DFT (PBE) gives AuInSn3 (Cc) (biaxially strained by +1% in the (100) plane) a volume of 26.4 Å³ per atom.
GFN1-xTB (tight binding) gives W4SeS7 (R3m) a volume of 17.1 Å³ per atom.
DFT (PBEsol) gives beta-germanium(IV) nitride (P63/m) a volume of 12.4 Å³ per atom.
DFT-LDA gives LiO (P42/mmc) a volume of 10.0 Å³ per atom. In experiments on LiO (P63/mmc), the volume is 8.47 Å³/atom (diffraction).
PET-OMAD-S (machine-learned potential) gives MgCu2-type CaAl2 (biaxially strained by +3% in the (001) plane) a volume of 21.5 Å³ per atom. In experiments on unstrained CaAl2 (Fd-3m), the volume is 21.49 Å³/atom (diffraction).
MACE-MPA-0+D3(BJ) (machine-learned potential) predicts that ZrSSe (P3m1) has a volume of 23.4 Å³ per atom.
DFT (PBEsol) gives rock-salt lanthanum monoxide (Fm-3m) a volume of 16.6 Å³ per atom.
r2SCAN meta-GGA gives Ba2H3NO6 (P-62m) (+2% uniaxial strain parallel to [0001]) a volume of 13.3 Å³ per atom. In the lab, unstrained Ba2H3NO6 (P-62m) shows a volume of 13.09 Å³/atom (150 K, diffraction).
DFT (PBE) gives In3GaP3As (Pmm2) a volume of 25.9 Å³ per atom.
CHGNet 0.3.0+D3(BJ) (machine-learned potential) predicts that cubic BZO (Pm-3m) (biaxially strained by -1.5% in the (001) plane) has a volume of 14.8 Å³ per atom. Experiment gives unstrained BaZrO3 (Pm-3m) a volume of 14.73 Å³/atom (diffraction).
DFT (PBEsol) predicts that tin(II) sulfide (Pnma) (biaxially strained by +1.5% in the (100) plane) has a volume of 23.9 Å³ per atom. Measurements on unstrained SnS (Pnma) find a volume of 24.19 Å³/atom (diffraction).
DFT (PBEsol) gives cubic BaNbO3 (biaxially strained by -2% in the (001) plane) a volume of 13.2 Å³ per atom. Experiment gives unstrained BaNbO3 (Pm-3m) a volume of 13.18 Å³/atom (diffraction).
PET-OMAD-S (machine-learned potential) predicts that W4GaS8 (F-43m) has a volume of 17.4 Å³ per atom.
SevenNet-l3i5 (machine-learned potential) predicts that Bi3AlO6 (R3) has a volume of 14.5 Å³ per atom.
DFT (PBE) predicts that gamma-iron (remark: not the ground state) has a volume of 10.5 Å³ per atom. In the lab, Fe (Fm-3m) shows a volume of 11.58 Å³/atom (diffraction).
CHGNet 0.3.0 (machine-learned potential) predicts that NbAs (P63/mmc) has a volume of 18.1 Å³ per atom. Experiment gives NbAs (I41md) a volume of 17.39 Å³/atom (diffraction).
DFT (PBEsol) predicts that HZO (P-4m2) (biaxially strained by -1.5% in the (001) plane) has a volume of 10.7 Å³ per atom.
PET-OMAD-S (machine-learned potential) gives yttrium tantalate (P-4m2) (under 2.5 GPa pressure) a volume of 11.0 Å³ per atom. Experimentally, YTaO4 (P2/c) at ambient pressure has a volume of 12.21 Å³/atom (diffraction).
PBE+D3(BJ) predicts that MoSSe (P-6m2) (biaxially strained by -0.75% in the (0001) plane) has a volume of 18.2 Å³ per atom.
DFT (PBE) predicts that Ni5S8 (C2/m) (+2% biaxial strain in the (001) plane) has a volume of 16.0 Å³ per atom.
r2SCAN meta-GGA predicts that HfNbAlC (P-6m2) has a volume of 15.5 Å³ per atom.
r2SCAN+D3(BJ) gives lanthanum copper oxyselenide (P4/nmm) a volume of 17.8 Å³ per atom. Experimentally, LaCuOSe (P4/nmm) has a volume of 18.19 Å³/atom (diffraction).
DFT (PBE) gives Zn2AsI (P-6m2) (under 2 GPa pressure) a volume of 22.3 Å³ per atom.
rev-vdW-DF2 predicts that LaCoO2S (Pmm2) has a volume of 14.8 Å³ per atom.